DFT results

## orthorhombic-I HfO2, -0.8% biaxial strain in the (100) plane
PBEsol results
longest O–neighbour distance in the first coordination sphere: 2.202 Å
out-of-plane strain ε⊥ for the (100) orientation: 0.666 %

## hexagonal TaSiC2 (space group P63mc), +2.25% biaxial strain in the (0001) plane
PBEsol results
volume: 13 Å³ per atom

## monoclinic TiLi4CO6 (space group C2), -2% biaxial strain in the (001) plane
MACE-MPA-0 (machine-learned potential) results
volume: 10 Å³ per atom

## tetragonal Th2N2S (space group I4/mmm)
mBJ results
remark: doubtful
hole conductivity effective mass (directional harmonic mean): 1.004 m0

## tetragonal ordered Mg0.2Hg0.8S (space group I-4), -1.5% uniaxial strain along [110]
r2SCAN results
total energy per atom referenced to zero strain: 0.621 meV atom⁻¹
longitudinal stress in uniaxial tension (+) or compression (−): -0.487 GPa

## orthorhombic Ta2LiRbO6 (space group Pmm2)
optB88-vdW results
remark: doubtful
hole conductivity effective mass (directional harmonic mean): 1.718 m0

## Bi-IV (space group Cmce), +1.6% biaxial strain in the (001) plane
PBEsol results
volume: 32 Å³ per atom
measured: unstrained Bi (R-3m): volume = 35.39 Å³/atom (diffraction)

## SnGe3Se4 (space group Cmmm)
PET-OMAD-S (machine-learned potential) results
minimum optical phonon frequency ω_min at the Γ point (imaginary modes negative): -86.98 1/cm

## rhombohedral Ni2PtFe (space group R-3m)
SevenNet-l3i5 (machine-learned potential) results
formation enthalpy: 0.0 eV/atom

## VHfS4, free-standing 2D crystal
RPBE results
WF: 6.0 eV

## h-ScN (space group P63/mmc)
PBEsol results
remark: doubtful
mean clamped-ion dielectric constant: 8.320
directionally averaged long-wavelength refractive index: 2.885
measured: ScN (Fm-3m): electronic permittivity = 8.3 (film, spectroscopic ellipsometry), refractive index = 2.46

## TaNbAsP (space group Pmm2)
PBEsol results
remark: doubtful
D(E) averaged from about 0.2 eV below to about 0.2 eV above EF: 0.145 states/eV per atom